DFT results

Calculations on Sc4O3SeS2 [C2] with LDA yield a calculated bandgap energy of 0.9 eV.

Calculations on Cd3Zn2S3TeSe [P1] with HSEsol (remark: doubtful: it includes the strain energy of another functional's geometry) yield a ΔE_mix vs. Cm Cd3Zn2S3Se2 and Cm Cd3Zn2S3Te2 of 2.750 meV per atom.

Calculations on a two-dimensional structure of bismuth(III) telluride [R-3m] (1 monolayer) with HSE06 yield an IP of 5.8 eV. In experiments on Bi2Te3 (R-3m), the ionisation energy is 5.3 eV (photoemission threshold).

With r²SCAN+SOC, we obtain for the neutral tantalum self-interstitial in ordered Ta0.5Nb0.5P [Cm] (supercell of 36 atoms) a near-Fermi-level density of states (DOS, window half-width ≈ 0.4 eV) of 0.313 states/eV per atom.

Calculations on Mo substituting for Nb (3-fold site) in Ta2NbN3 [P3] (1 in 6) with MACE-MPA-0 (machine-learned potential) yield a substitution energy of 1.1 eV.

With RPBE, we obtain for scheelite-type strontium molybdate [I41/a] (remark: doubtful: it includes the strain energy of another functional's geometry) a formation energy from the elements of -2.5 eV/atom. Experimentally, it has a formation enthalpy of -1561.1 kJ/mol, or -2.6966 eV/atom (298 K).

Calculations on the (100) surface of LiCuO2 [C2/m] (7.5 Å film) with SevenNet-0 (machine-learned potential) yield a surface energy σ of 0.2 J/m^2.

Calculations on arsenic at the germanium position (site 2 of 2) in Hf6Ni16Ge7 [Fm-3m] (on 1 of 7 sublattice sites) with PBEsol yield a near-Fermi-level density of states (DOS, window half-width ≈ 0.4 eV) of 0.570 states/eV per atom.

With PW91, we obtain for a sheet of Pb2Sn2SeS3 (remark: doubtful) an electron affinity (EA) of 2.7 eV.

With HSE06@PBE, we obtain for ordered Cs4.5K1.5InAs3 [Pm] a calculated bandgap energy of 1.0 eV.

With PBEsol, we obtain for a thin (11-20)-oriented layer of indium(III) nitride (slab thickness of about 7 Å) a cell parameter a of 5.716 Å, a unit-cell edge length b of 6.129 Å, an avg. NN distance rNN of 2.099 Å and a vertical distance between the top and bottom atoms of 5.406 Å.

Calculations on Zr4C3N(11-20) [R-3m] (8.3 Å thin film) with PET-OMAD-S (machine-learned potential) yield a surface energy σ of 3.3 J/m^2.

With PBEsol, we obtain for ordered Sc0.125Ga0.125Al0.75N [F-43m] (remark: doubtful) a directionally averaged hole effective mass (harmonic mean) of 3.106 m_e.

With PBE, we obtain for ordered In0.5Al0.5As0.25P0.25Sb0.5 [Pm] a ΔE_mix vs. R3m InAlAsSb and R3m InAlPSb of 1.578 meV per atom.

With rev-vdW-DF2, we obtain for a two-dimensional structure of PtSiSe2TeS [Cm] (thickness of 2 layers) a cleaving energy of 0.4 J/m^2.

Calculations on TiPdSi2 [P21/m] with LDA yield a near-Fermi-level density of states (DOS, window half-width ≈ 0.2 eV) of 0.361 states/eV per atom.

Calculations on copper at the zinc position (site 1 of 2) in zinc(II) oxide [P63mc] (dopant: Cu, 6.25%) with r2SCAN yield a cell parameter a of 3.227 Å, a c of 10.52 Å, a mean dopant–neighbour distance over the 4 closest atoms of 1.982 Å and a relative change in volume per atom of -0.158 %.

With HSE06@PBE, we obtain for β-germanium(IV) nitride(0001) (4.7 Å thin film) a calculated min. direct gap of 1.383 eV.

Calculations on germanium at the gallium position (site 2 of 2) in InGa2Al3P6 [Pm] (on 1 of 4 sublattice sites) with PET-OMAD-S (machine-learned potential) yield a substitution energy of 0.9 eV.

With PBE, we obtain for the (010) surface of Ta2O5 [Pmmn] (13.1 Å film) a surface energy σ of 0.6 J/m^2.

With LAK, we obtain for phosphorus at the silicon position (next to 3 Ge and 1 Si) in ordered Ge0.7Si0.3 [Cm] (on 1 of 9 sublattice sites) (remark: doubtful: it includes the strain energy of another functional's geometry) a substitution energy of 0.8 eV.

With SevenNet-0 (machine-learned potential), we obtain for monoclinic hafnia [P21/c] a volume per atom of 12 Å^3/atom. As measured, it has a volume of 11.53 Å³/atom (diffraction).

With PBE, we obtain for gallium at the cadmium position in CdPtF6 [R-3] (on 1 of 4 sublattice sites) a calculated maximum gap around the Fermi energy of 0.633 eV and a calculated E_gap (HOMO-LUMO) of 0.633 eV.

Calculations on La4Sc3InO12 [P-1] with PBEsol (remark: doubtful) yield a directionally averaged hole effective mass (harmonic mean) of 1.341 m_e.

Calculations on a two-dimensional structure of lithium hydroxide [P4/nmm] (thickness of 3 layers) with r²SCAN+D3(BJ) yield an electron affinity (EA) of 0.6 eV.

With PBEsol, we obtain for the (110) surface of zinc-blende InSb [F-43m] (7.0 Å film) a calculated min. direct gap of 0.760 eV. In experiments on bulk InSb (cubic, F-43m), the band gap is 0.18 eV (300 K).

Calculations on silicon at the arsenic position in SrAs2O6 [P-31m] (on 1 of 6 sublattice sites) with PBEsol yield a cell parameter a of 4.872 Å, a c of 5.438 Å, a mean dopant–neighbour distance over the 6 closest atoms of 1.794 Å and a relative change in volume per atom of -1.183 %.

With PBEsol, we obtain for FeRhSi [P-62m] a density of 8.000 g/cm^3, an avg. NN distance rNN of 2.396 Å, a cell parameter a of 6.244 Å, a c of 3.446 Å and an average nearest-neighbor distance around Si (CN = 9) of 2.467 Å.

With PBEsol, we obtain for Sr2Ca2SiGe [Pmn21] a volume per atom of 30 Å^3/atom.

Calculations on antimony at the selenium position in a sheet of ordered AlTe0.5Se0.5 (on 1 of 9 sublattice sites) with PBE0@PBE (remark: doubtful) yield an electron affinity (EA) of 4.4 eV.

Calculations on BC8 silicon(001) (H-terminated 13.3 Å slab) with r2SCAN yield an electron affinity (EA) of 4.1 eV.

With HSE06@PBE, we obtain for carbon at the nitrogen position (site 2 of 3) in GaAl5N6 [P31m] (dopant: C, 5.56%) a calculated maximum gap around the Fermi energy of 3.041 eV, a calculated E_gap (HOMO-LUMO) of 1.280 eV, a net spin magnetisation per cell of 1 μ_B and a maximum local spin moment of 0.174 μ_B.